Ti2AuAg [Pmm2]
functional: r²SCAN
volume per atom: 17.0 Å³/atom

monoclinic WGaP [C2, monoclinic]
functional: GGA-PBEsol
remark: doubtful: it relaxed to a cell whose proportions differ from the given one's by over 8%
volume per atom: 13.9 Å³/atom

hexagonal MgAl2P2 [P6_3/mmc, hexagonal]
functional: r²SCAN
volume per atom: 19.4 Å³/atom

POI3 [Pmn21]
functional: HSE06+D3
volume per atom: 40.9 Å³/atom

rhombohedral LiCa2AgCl6 [R3, rhombohedral], at 1.5 GPa
functional: GGA-PBEsol
volume per atom: 22.8 Å³/atom

hexagonal Li2Ba2SbBi [P-6m2, hexagonal]
functional: HSE
volume per atom: 32.5 Å³/atom

cubic Rb2UBr6 [Fm-3m, cubic]
functional: GGA-PBEsol
volume per atom: 35.5 Å³/atom

orthorhombic Fe2PtNiSi4 [Amm2, orthorhombic]
functional: r²SCAN
volume per atom: 12.2 Å³/atom

monoclinic In3GaAl2Sb6 [Pm, monoclinic]
functional: PET-MAD-S 1.6 (machine-learned potential)
volume per atom: 32.0 Å³/atom

triclinic MgCdHg2Se4 [P-1, triclinic]
functional: GGA-PBEsol
volume per atom: 25.3 Å³/atom

trigonal Hf2TiAl3C2 [P3m1, trigonal]
functional: PET-OMat-S (machine-learned potential)
volume per atom: 15.0 Å³/atom

TiMnRh2 [P4/mmm]
functional: PET-OMat-S (machine-learned potential)
remark: not the ground state
volume per atom: 14.4 Å³/atom

orthorhombic Ga5Sb3Se3 [Pmm2, orthorhombic]
functional: PET-MAD-S 1.6 (machine-learned potential)
volume per atom: 28.2 Å³/atom

Sc2S [P63mc]
functional: MACE-MPA-0 (machine-learned potential)
volume per atom: 20.8 Å³/atom

trigonal NbWMo [P3m1, trigonal], at 16 GPa
functional: MACE-MPA-0 (machine-learned potential)
volume per atom: 15.8 Å³/atom

cubic SrSnO3 [Pm-3m], -1.5% biaxial strain in the (111) plane
functional: r²SCAN
volume per atom: 13.2 Å³/atom
experiment: unstrained SrSnO3 (Pnma): volume 13.07 Å³/atom (diffraction)

monoclinic Ga3TeSe2 [C2/m, monoclinic]
functional: PET-OMat-S+D3(BJ) (machine-learned potential)
volume per atom: 26.4 Å³/atom

BaAgCl6 [R-3m]
functional: GGA-PBEsol
volume per atom: 25.0 Å³/atom

tetragonal LuNiSi [I4_1md, tetragonal]
functional: HISS
volume per atom: 17.1 Å³/atom

orthorhombic MgHgZn2Te4 [Amm2, orthorhombic], under biaxial strain of +2% in the (010) plane
functional: CHGNet 0.3.0+D3(BJ) (machine-learned potential)
volume per atom: 31.1 Å³/atom

trigonal AlGa3AsSb3 [P3m1, trigonal], under biaxial strain of +2% in the (0001) plane
functional: PET-OMat-S (machine-learned potential)
volume per atom: 29.5 Å³/atom

triclinic Zn4Sn4PNAs6 [P1, triclinic]
functional: GGA-PBEsol
volume per atom: 22.9 Å³/atom

trigonal Sn2Mg2SeTe3 [P3m1, trigonal]
functional: rev-vdW-DF2
volume per atom: 36.3 Å³/atom

Pb3GeHg2Te6 [Cmmm]
functional: r²SCAN
volume per atom: 31.4 Å³/atom

Mn2CoAuSb2 [P-4m2]
functional: LDA
volume per atom: 17.7 Å³/atom

tetragonal Zn2InAs2 [I4/mmm, tetragonal]
functional: HSE
volume per atom: 21.7 Å³/atom

orthorhombic Zr5Tl [Amm2, orthorhombic]
functional: GGA-PBEsol
volume per atom: 22.3 Å³/atom

C7H8N4S [P21], -1% biaxial strain in the (001) plane
functional: HSE06+D3
volume per atom: 10.0 Å³/atom
experiment: unstrained C7H8N4S (P21): volume 10.49 Å³/atom (296 K, diffraction)

trigonal Pd7Ni2Sn2Sb [P-3m1, trigonal]
functional: PET-MAD-S 1.6 (machine-learned potential)
volume per atom: 15.5 Å³/atom

rock-salt gallium(III) nitride, under biaxial strain of +1.5% in the (110) plane
functional: GFN1-xTB (tight binding)
volume per atom: 11.3 Å³/atom
experiment: unstrained GaN (P63mc): volume 11.52 Å³/atom (diffraction)

orthorhombic Pt3Au3NiSn [Amm2, orthorhombic]
functional: GGA-PBEsol
volume per atom: 15.8 Å³/atom

monoclinic Sn3TiSSe7 [Cm, monoclinic]
functional: rVV10
volume per atom: 26.0 Å³/atom